When Ga4PAs2Sb in P-42m, No. 111 is calculated with DD-r2SCANH, the computed maximum gap around the Fermi energy is 0.906 eV and the computed occupied-unoccupied gap is 0.906 eV.

When Cd2ZnTe3 in P1, No. 1 is calculated with DSH, the computed maximum gap around the Fermi energy is 1.716 eV and the computed occupied-unoccupied gap is 1.716 eV.

We ran GGA-PBEsol on Tl on the In site (TlIn) (4-fold site) in Ba2In2O5 in Ima2, No. 46 (25% Tl) and found that its computed maximum gap around the Fermi energy is 0.630 eV and its computed occupied-unoccupied gap is 0.630 eV. Experimentally, Ba2In2O5 (Ima2) has an optical gap of 2.94 eV (at an unstated temperature, by diffuse reflectance spectroscopy, on a polycrystal).

When O on the N site (ON) (site 2 of 5) in YSc7N8 in P4/mmm, No. 123 (6.25% O) is calculated with HSE06 (remark: doubtful), the computed maximum gap around the Fermi energy is 0.731 eV.

We ran HSE06 on zinc incorporated on the boron sublattice in monoclinic SrYBS4 in P2_1/m, monoclinic (1 in every 4 substituted) and found that its computed maximum gap around the Fermi energy is 2.220 eV and its computed occupied-unoccupied gap is 0.000 eV.

When a sheet of Na2PdCl6 is calculated with TPSS, the computed maximum gap around the Fermi energy is 2.015 eV and the computed occupied-unoccupied gap is 2.015 eV.

We ran LC-ωPBE on a neutral Zn vacancy (VZn) in K2ZnPo2 in Ibam, No. 72 (30-atom cell) (remark: doubtful) and found that its computed maximum gap around the Fermi energy is 5.215 eV.

When Hf5S4Se6 in P-1 is calculated with MN12-L, the computed maximum gap around the Fermi energy is 1.092 eV and the computed occupied-unoccupied gap is 1.092 eV. In the lab, HfS0.8Se1.2 (alloy, CdI2-type layered hexagonal, P-3m1) shows a band gap of 1.54 eV (300 K, optical absorption).

We ran GGA-PBEsol on neutral As on the Ga site (AsGa) (site 4 of 4) in ordered Ga0.8Al0.2As in Cm, No. 8 (30-atom cell) and found that its computed maximum gap around the Fermi energy is 0.417 eV and its computed occupied-unoccupied gap is 0.417 eV. Measurements on Ga0.8Al0.2As (alloy, F-43m) find a band gap of 1.76 eV (film, low temperature, -400 mV bias, photocurrent onset).

We ran GGA-PBEsol on a neutral native O interstitial (O_i) in ScZn2SbO6 in R3, No. 146 (40-atom cell) and found that its computed maximum gap around the Fermi energy is 2.253 eV and its computed occupied-unoccupied gap is 2.253 eV.

We ran SCAN0 on a neutral O vacancy (VO) (next to 2 Ti) in Ba3Ti2SnO9 in Cmm2, No. 35 (30-atom cell) (remark: doubtful: the moment doesn't fit the electron count, so bands are partly filled on this k-mesh) and found that its computed maximum gap around the Fermi energy is 2.967 eV, its computed occupied-unoccupied gap is 0.000 eV, its net spin magnetisation per cell is 1.25 μ_B and its highest spin magnetic moment among all atomic sites is 0.185 μ_B.

We ran PBEsol0 on Ag2CuPSe4 in I-4 and found that its computed maximum gap around the Fermi energy is 2.003 eV and its computed occupied-unoccupied gap is 2.003 eV.

When Fe on the Ga site (FeGa) (4-fold site) in Ga2Al4N3P3 in Cm, No. 8 (1 in 4) is calculated with HSE06, the computed maximum gap around the Fermi energy is 0.898 eV, the computed occupied-unoccupied gap is 0.898 eV, the net spin magnetisation per cell is 4.999 μ_B and the highest spin magnetic moment among all atomic sites is 3.859 μ_B.

We ran CAM-B3LYP on Hf on the Nb site (HfNb) in fergusonite LaNbO4 (1 in 4) (remark: doubtful) and found that its computed maximum gap around the Fermi energy is 3.988 eV and its computed occupied-unoccupied gap is 3.988 eV. Experiment gives LaNbO4 (C2/c) an optical gap of 4.35 eV (from a fit that allows for excitons, at an unstated temperature, by diffuse reflectance, on a powder).

When SrGe2 in Pnma, No. 62 is calculated with GW (G₀W₀@r2SCAN), the computed maximum gap around the Fermi energy is 0.947 eV and the computed occupied-unoccupied gap is 0.947 eV.

We ran DD-r2SCANH on Y2ZrO5 in C2/c, No. 15 and found that its computed maximum gap around the Fermi energy is 7.064 eV and its computed occupied-unoccupied gap is 7.064 eV.

We ran r²SCAN on Mo on the Nb site (Mo_Nb) (site 2 of 4) in VNb4O12 in P1, No. 1 (1 in 8) (remark: doubtful: the cell isn't fully relaxed) and found that its computed maximum gap around the Fermi energy is 1.478 eV and its computed occupied-unoccupied gap is 0.368 eV.

When BaNiO3 in P63mc, No. 186 is calculated with GAM, the computed maximum gap around the Fermi energy is 1.023 eV and the computed occupied-unoccupied gap is 1.023 eV.

When HfZrO4 in I41md is calculated with DSH, the computed maximum gap around the Fermi energy is 6.979 eV and the computed occupied-unoccupied gap is 6.979 eV.

We ran HSE06+SOC on Fr2GeP2 in Ibam and found that its computed maximum gap around the Fermi energy is 1.756 eV and its computed occupied-unoccupied gap is 1.756 eV.

When Sn on the Ga site (SnGa) (next to 4 As) in Ga3Al3P4As2 in P-4m2, No. 115 (1 in 12) is calculated with r2SCAN+rVV10, the computed maximum gap around the Fermi energy is 1.441 eV and the computed occupied-unoccupied gap is 0.000 eV.

We ran HSE06 on a neutral Cs vacancy (VCs) (11-fold site) in Cs3CdBr5 in I4/mcm, No. 140 (36-atom cell) and found that its computed maximum gap around the Fermi energy is 4.334 eV, its computed occupied-unoccupied gap is 0.000 eV, its net spin magnetisation per cell is 1 μ_B and its highest spin magnetic moment among all atomic sites is 0.351 μ_B.

We ran DD-RSH-CAM on Te on the S site (TeS) (site 2 of 5) in KB3S5 in P1, No. 1 (1 in 20) and found that its computed maximum gap around the Fermi energy is 3.793 eV and its computed occupied-unoccupied gap is 3.793 eV.

We ran HSE06 on Bi on the Te site (BiTe) (site 1 of 6) in Sc2Te3 in P-1, No. 2 (1 in 24) (remark: doubtful: the k-mesh, or the interpolation on it, may be too coarse) and found that its computed maximum gap around the Fermi energy is 0.526 eV.

When Sn on the As site (SnAs) in LaAsO4 in I41/a, No. 88 (1 in 4) is calculated with r2SCANh, the computed maximum gap around the Fermi energy is 4.924 eV, the computed occupied-unoccupied gap is 0.000 eV, the net spin magnetisation per cell is 1 μ_B and the highest spin magnetic moment among all atomic sites is 0.164 μ_B.

When Bi on the Te site (BiTe) in AuSbTe in C2/c, No. 15 (1 in 12) is calculated with r2SCAN+D3(BJ)-ATM, the computed maximum gap around the Fermi energy is 0.240 eV and the computed occupied-unoccupied gap is 0.000 eV.

We ran HSE06 on P on the N site (PN) (6-fold site) in Mg3N2 in P63/mmc, No. 194 (1 in 28) and found that its computed maximum gap around the Fermi energy is 2.486 eV and its computed occupied-unoccupied gap is 2.486 eV. In experiments on undoped Mg3N2 (Ia-3), the band gap is 2.8 eV.

When Ru substituting for Fe in K2FeC4O4 in Fddd (1 in 4) is calculated with HSE06, the computed maximum gap around the Fermi energy is 4.042 eV and the computed occupied-unoccupied gap is 4.042 eV.

When fluorite CeO2 is calculated with AM05, the computed maximum gap around the Fermi energy is 1.960 eV and the computed occupied-unoccupied gap is 1.960 eV. When CeO2 (Fm-3m) is measured, the band gap is 3.2 eV (bulk).

When N substituting for O (site 1 of 3) in Cd2Mn3O8 in C2/m (1 in 16) is calculated with GGA-PBEsol (remark: not the ground state), the computed maximum gap around the Fermi energy is 0.436 eV and the computed occupied-unoccupied gap is 0.000 eV.

We ran HISS on ordered InP0.5As0.5 in P1, No. 1 and found that its computed maximum gap around the Fermi energy is 1.185 eV and its computed occupied-unoccupied gap is 1.185 eV.

We ran HSE06 on ordered BeSe0.25Te0.75 in P-4m2, No. 115 and found that its computed maximum gap around the Fermi energy is 2.622 eV and its computed occupied-unoccupied gap is 2.622 eV.